DFT results

hexagonal strontium digallide (P6/mmm) by SevenNet-0 (machine-learned potential) -> volume 26 Å³/atom
trigonal HgZn5S5Te (P3m1) by MACE-MPA-0 (machine-learned potential) -> volume 22 Å³/atom
HgZn3S4 (P3m1), +0.75% biaxial strain in the (0001) plane by LDA -> hole mass (harmonic mean over directions) 0.333 m_e
rhombohedral Sr4HgCdGe2 (R-3m), under 4 GPa by PET-MAD-S 1.6 (machine-learned potential) -> volume 27 Å³/atom
CuPt-ordered InGaSb2, under 1 GPa by PBEsol -> volume 31 Å³/atom
cubic MgCuAl4O8 (F-43m), uniaxial strain ∥ [001]: +2%, transverse dimensions constant by PBEsol (remark: doubtful) -> density of states within about 0.4 eV of the Fermi level 0.239 states/eV per atom, spin polarisation near the Fermi level -76.70 %
orthorhombic MnNbO4 (Cmmm) by PBEsol (remark: not the ground state; without LO-TO splitting) -> highest zone-center phonon 739 cm-1
trigonal MoSi2C3 (P3m1), +0.5% isotropic strain within the (0001) plane by PBEsol -> density of states within about 0.4 eV of the Fermi level 0.339 states/eV per atom, energy relative to the unstrained cell 0.791 meV/atom, mean in-plane stress, positive in tension 2.400 GPa
tetragonal BaSnHf2O6 (P4/mmm), under 5 GPa by LDA -> volume 13 Å³/atom
cubic V4CN3 (Pm-3m), [001] axis strained uniaxially by -2.4% by PBEsol (remark: doubtful) -> energy relative to the unstrained cell 12.12 meV/atom
WTaC2 (P4/mmm) by MACE-MPA-0 (machine-learned potential) -> volume 11 Å³/atom
cubic neodymium chromite (Pm-3m) by PBEsol (remark: not the ground state) -> magnetic moment 1.2 μB/atom
orthorhombic W3MoSe8 (Pmm2) by GFN1-xTB (tight binding) -> volume 19 Å³/atom
InGaZnO4 (R3m), -1.5% uniaxial strain along [0001] by PET-OMAD-S (machine-learned potential) -> volume 12 Å³/atom
orthorhombic Sc4YN5 (Immm) by PBEsol -> shear modulus (Hill average) 152.5 GPa, Young's modulus (Hill average) 365.1 GPa, Poisson's ratio (Hill average) 0.197, longitudinal speed of sound in a polycrystal 9.209 km/s, transverse speed of sound in a polycrystal 5.656 km/s, elastic Debye temperature 816.3 K
hexagonal tin dioxide (P6_3mc) by GW (G0W0 from PBE) -> calculated smallest direct gap 2.863 eV [observed: SnO2 (tetragonal, P42/mnm): band gap = 3.6 eV]
hexagonal zinc sulfide, from an initial WZ structure by PBE -> calculated smallest direct gap 2.079 eV [observed: band gap = 3.91 eV (2H, 2 K, gap at Gamma)]
rhombohedral YInN2 (R-3m) by MACE-MPA-0 (machine-learned potential) -> bulk modulus 139 GPa
titanium dioxide-II (Pbcn), +1.5% isotropic strain within the (100) plane by PBE -> lattice constant a 4.515 Å, lattice constant b 5.659 Å, lattice constant c 5.005 Å, density 4.149 g/cm³, mean distance to the nearest neighbour 1.881 Å, shortest distance from O to its first shell of neighbours 1.881 Å [observed: TiO2 (Pbcn): a = 4.531, b = 5.501, c = 4.906 Å (powder, on the paper's own axes); unstrained TiO2 (columbite TiO2-II, Pbcn): density = 4.33 g/cm³]
AgCu2Ga (F-43m) by PBE -> density of states within about 0.2 eV of the Fermi level 0.278 states/eV per atom, mean Fermi velocity 11.81 10⁵ m/s
hexagonal NbReS4 (P-6m2) by r²SCAN -> density of states within about 0.2 eV of the Fermi level 0.705 states/eV per atom
orthorhombic nickel monosilicide (Pmmn), +2.4% isotropic strain within the (100) plane by PBEsol -> density of states within about 0.2 eV of the Fermi level 0.272 states/eV per atom, mean Fermi velocity 5.571 10⁵ m/s, energy relative to the unstrained cell 7.284 meV/atom, mean in-plane stress, positive in tension 4.439 GPa
Sn3S5Se, free-standing 2D crystal by PBE -> lattice constant a 3.726 Å, lattice constant b 19.32 Å, mean distance to the nearest neighbour 2.607 Å, height between the outermost atoms 3.139 Å
monoclinic Sr3Si2Sb4 (C2/c) by LDA (remark: doubtful) -> electron effective mass 0.47 m_e